Calculated properties

* MoNbCSi [P3m1], ordered P3m1 structure with 57% unlike-atom pairs: SevenNet-0 (machine-learned potential) cell volume per atom 13.5 Å³ per atom
* Al2IrMn [P4/mmm]: rVV10 density of states within about 0.2 eV of the Fermi energy 0.517 states/eV per atom, mean magnitude of the group velocity on the Fermi surface 4.336 10⁵ m/s, spin polarisation near the Fermi level -66.52 %, maximum site-projected spin moment 1.553 μB
* AlCu2Se2 [I4/mmm]: PBEsol (ρλ)_c 15.60 10⁻¹⁶ Ω m²
* La2RuCoO6 [Fm-3m]: HSE06 maximum site-projected spin moment 2.648 μB
* Sn2CdMgO6 [R3], 4 GPa: PBE conduction-band effective mass 0.23 m0
* Sr2ZrTiO6 [P4/mcc], +3% biaxial strain in the (001) plane: GLLB-SC (remark: doubtful) conduction-band effective mass 1.05 m0
* VNb4Ta3N8 [Cm]: SevenNet-l3i5 (machine-learned potential) K0 305 GPa
* wurtzite GaAs [P63mc]: GW (G0W0@PBE) calculated direct band gap 1.179 eV [experiment: GaAs (zincblende, F-43m): band gap 1.4 eV]
* Ti2ZrHfO8 [C222], uniaxially strained by +1.6% along [001], zero transverse strain: PBEsol conduction-band effective mass 0.77 m0
* Pt2SbAs [P-6m2], -2% (0001) biaxial strain: PBE (remark: doubtful: the average over energy may be far from the value at the Fermi level itself, and can even change the other way) density of states within about 0.2 eV of the Fermi energy 0.499 states/eV per atom
* rock-salt ZnO [Fm-3m], +2% biaxial strain in the (111) plane: rigid-ion Morse (force field) strain-induced change in total energy 8.526 meV atom⁻¹, half-trace of the in-plane stress tensor (compression negative) 7.286 GPa
* SnSi4C5 [P3m1]: GFN1-xTB (tight binding) K0 200 GPa
* Cd8S2Se3Te3 [Pm]: PBE0@PBE calculated bandgap energy 1.53 eV
* ZnLa [Pm-3m]: r2SCAN+rVV10 formation energy per atom -0.33 eV per atom [experiment: formation enthalpy -60 kJ/mol (give or take 0.053, at 298 K, by solution calorimetry in tin)]
* Ti2PbCaO6 [Pmm2]: PBEsol (remark: doubtful) c 4.425 Å
* SnMgCu4 [P-6m2], 10 GPa: WC density of states within about 0.2 eV of the Fermi energy 0.152 states/eV per atom
* ReMoP2Cl2 [Cm]: PBE+D3(BJ) a-axis length 12.50 Å, b 3.151 Å, c 5.402 Å, crystallographic density Dx 6.571 g cm⁻³, mean nearest-neighbour (NN) spacing 2.403 Å, conventional unit cell angle β 99.66 °
* hexagonal Co2Ge: PBE density of states within about 0.2 eV of the Fermi energy 1.109 states/eV per atom
* Hf2InC MAX phase [P63/mmc], +1.5% biaxial strain in the (0001) plane: PBE a-axis length 3.374 Å, c 14.77 Å, crystallographic density Dx 11.03 g cm⁻³, mean nearest-neighbour (NN) spacing 2.507 Å, minimum first-shell distance around C 2.290 Å, d_max from C to its first coordination shell 2.290 Å [experiment: unstrained Hf2InC (P63/mmc): a = 3.31 Å (powder, X-ray diffraction), density 11.57 g/cm³ (theoretical density from lattice parameters)]
* CaK2H2Br2 [P4/mmm]: PBE+D3(BJ) cell volume per atom 28.0 Å³ per atom
* Si3GeO8 [Cmmm]: HSE06@PBE calculated direct band gap 5.553 eV
* Hf2TiC3 [P-3m1]: PBEsol (ρλ)_c 23.04 10⁻¹⁶ Ω m²
* In4Sb3N [P-43m]: PBE cell volume per atom 30.2 Å³ per atom
* SnSi2CGe2 [P3m1]: r²SCAN a-axis length 3.800 Å, c 9.338 Å, crystallographic density Dx 4.723 g cm⁻³, mean nearest-neighbour (NN) spacing 2.191 Å, minimum first-shell distance around Ge 2.350 Å, d_max from Ge to its first coordination shell 2.644 Å